According to r2SCAN+D3(BJ), C10H6Br2N2O4 (space group P-1, No. 2) has a volume of 12.1 Å³ per atom.
According to DFT (r2SCAN), Y4Sn5Ge (space group C2/m) has a volume of 26.5 Å³ per atom.
According to LC-ωPBE, CuAs2O6 (space group P-1, No. 2) (using the CuV2O6 cell parameters) has a net moment of 0.11 μB per atom.
According to DFT (r2SCAN), Li2YScTe4 (space group Imma, No. 74) has a density of 4.963 g/cm³, a mean distance to the nearest neighbour of 2.994 Å, a lattice constant a of 8.480 Å, a lattice constant b of 8.603 Å and a lattice constant c of 12.07 Å.
According to PET-OMAD-S (machine-learned potential), HfTa (space group Pm-3m, No. 221) (-0.75% (001) biaxial strain) has a volume of 19.3 Å³ per atom.
According to PET-OMat-S (machine-learned potential), CoGa2O6 (space group Pnnm, No. 58) has a volume of 10.6 Å³ per atom.
According to DD-RSH-CAM, Cs2NiTeO6 (space group P-3m1, No. 164) has a calculated smallest direct gap of 5.311 eV.
At the DFT (r2SCAN) level, CaNiSi2 (space group R-3m, No. 166) shows a bulk modulus of 92 GPa.
At the DFT-PBEsol level, TaMnRh6 (space group P4/mmm, No. 123) shows a density of 12.77 g/cm³, a mean distance to the nearest neighbour of 2.677 Å, a lattice constant a of 5.399 Å, a lattice constant c of 3.808 Å and a mean distance from the Mn site to its 12 nearest neighbours of 2.685 Å.
At the rMS-RPBEl level, PdPt2PTe (space group P2_1/m, No. 11) shows a density of states within about 0.2 eV of the Fermi level of 0.421 states/eV per atom.
At the PBEsol+DMFT level, TiVN2 (space group R-3m, No. 166) (ε_biax = -2.25% in the (0001) plane, all other strains zero) shows a largest lasting moment of a d shell in the paramagnet of 0.516 μB, a largest instantaneous moment of a d shell of 1.837 μB and a mass enhancement of the quasiparticles of 1.533.
At the PET-OMat-S (machine-learned potential) level, TiW3C2N2 (space group P3m1, No. 156) shows a lowest optical phonon at the zone centre (negative if imaginary) of 83.49 cm⁻¹.
According to DFT-PBEsol, WNi2Si3 (space group R3m, No. 160) has an energy of formation of -0.23 eV per atom.
According to DFT-PBEsol, Nb5Ir7 (space group Pmm2) (+2.4% biaxial strain in the (001) plane) has a density of states within about 0.4 eV of the Fermi level of 0.852 states/eV per atom, an energy relative to the unstrained cell of 26.43 meV/atom and a mean in-plane stress, positive in tension of 10.88 GPa.
According to SevenNet-0 (machine-learned potential), Al7P2As3Bi2 (space group R3m, No. 160) (+1.6% (0001) biaxial strain) has an energy relative to the unstrained cell of 3.592 meV/atom and a mean in-plane stress, positive in tension of 1.453 GPa.
According to PET-OMat-S (machine-learned potential), MnCu3Fe6Al6 (space group C2, No. 5) (-1% (010) biaxial strain) has a volume of 11.9 Å³ per atom.
According to DFT-PBEsol, Fe2Mn (space group C2/m) has a bulk modulus of 233 GPa.
According to DFT-PBEsol, MoV2N (space group P4/nmm, No. 129) (remark: without LO-TO splitting) has a top optical phonon of 545 cm⁻¹.
At the MACE-MPA-0 (machine-learned potential) level, CoAuCuBi3 (space group P-3m1, No. 164) (-0.8% (11-20) biaxial strain) shows an energy relative to the unstrained cell of 0.876 meV/atom and a mean in-plane stress, positive in tension of -0.790 GPa.
At the PET-OMAD-S (machine-learned potential) level, MoWTe4 (space group P-6m2, No. 187) (remark: doubtful: it includes the strain energy of another functional's geometry) shows an energy of formation of -0.15 eV per atom.
According to SevenNet-l3i5 (machine-learned potential), Sc5Bi4Se (space group Immm) has an energy of formation of -0.86 eV per atom.
According to DFT-PBEsol, SrCaCoMoO6 (space group I-4, No. 82) has a volume of 11.6 Å³ per atom.
According to OFR2, BiTe (space group Fm-3m, No. 225) (+1.5% (001) biaxial strain) has a volume of 33.5 Å³ per atom. Measurements on unstrained BiTe (Fm-3m) find a volume of 33.85 Å³/atom (diffraction).
According to DFT-PBEsol, YRu3Si2 (space group P6/mmm) (+2% biaxial strain in the (10-10) plane, other dimensions held) has an energy relative to the unstrained cell of 17.34 meV/atom and a mean in-plane stress, positive in tension of 8.498 GPa.